At the PBEsol level, Mn2FeNi intermetallic in Cmmm (remark: doubtful) shows a heat of formation of 0.03 eV atom⁻¹.

According to r²SCAN, the hafnium zirconium germanide HfZrGe4 in Amm2 (1 + 1 superlattice) has a mean density of states in a window of roughly ±0.4 eV centred on EF of 0.279 states/eV per atom.

According to PBEsol, Mg2SiAl2 in P2/m has an atomic volume of 17.8 Å3/atom.

According to r²SCAN, PtYSiGe in Amm2 (1 + 1 superlattice) has an average bond length from Ge to its 3 closest atoms of 2.447 Å.

At the r²SCAN level, Cr4Fe2AlGa intermetallic in Pmmn (2 + 2 superlattice) shows a heat of formation of 0.17 eV atom⁻¹.

At the PBEsol level, BaSrMg2Co2Ga4 in P4/mmm (1 + 1 superlattice) shows a mean density of states in a window of roughly ±0.4 eV centred on EF of 0.559 states/eV per atom, a VRH shear modulus G of 38.99 GPa, a Hill Young's modulus EH of 97.46 GPa, an elastic stiffness constant C11 of 179.2 GPa, an elastic stiffness constant C12 of 16.76 GPa and an elastic stiffness constant C13 of 11.29 GPa.

At the PBEsol level, Mo6MgCd intermetallic in Pm-3 (1 + 1 superlattice) shows a heat of formation of 0.28 eV atom⁻¹.

Measurements on AuTi3 (Pm-3n) find a volume of 16.54 Å³/atom (diffraction). According to BEEF-vdW, β-AuTi3 has an atomic volume of 16.7 Å3/atom.